DFT results

| formula | symmetry | case | lab value | functional | remark | result |
|---|---|---|---|---|---|---|
| Fe2SeTe | Pmmn | (100) surface, 7.8 Å film | - | GGA-PBEsol | doubtful | density of states within about 0.2 eV of the Fermi level 1.129 states/eV per atom |
| MoGeSi | Cmmm | - | - | optB88-vdW | - | density of states within about 0.2 eV of the Fermi level 0.153 states/eV per atom |
| Ti2HfCN2 | Imm2 | (010) surface, 6.5 Å film | - | r2SCAN meta-GGA | - | density of states within about 0.2 eV of the Fermi level 0.313 states/eV per atom |
| Mn2FeGe | #40 | (100) surface plane, 8.2 Å thin film | - | GGA-PBEsol | - | density of states within about 0.2 eV of the Fermi level 1.086 states/eV per atom; spin polarisation near the Fermi level 4.36 %; largest spin moment on one atom 2.547 μB |
| gamma-TiAl | #123 | (110) surface plane, 6.0 Å thin film | - | DFT-LDA | - | density of states within about 0.2 eV of the Fermi level 1.285 states/eV per atom |
| C14 SrMg2 | P63/mmc | (10-10) surface, 11.1 Å film | - | WC | - | density of states within about 0.2 eV of the Fermi level 0.881 states/eV per atom |
| L21 VMn2Al | - | - | ordered moment = 1.5 μB (for Mn, give or take 0.3, by neutron diffraction) | r2SCAN meta-GGA | doubtful | density of states within about 0.2 eV of the Fermi level 0.654 states/eV per atom; mean Fermi velocity 2.366 10⁵ m/s; spin polarisation near the Fermi level -82.31 %; largest spin moment on one atom 1.817 μB |
| TiGeSi | Imm2 | (010) surface, 5.2 Å film | - | DFT-LDA | - | density of states within about 0.2 eV of the Fermi level 0.788 states/eV per atom |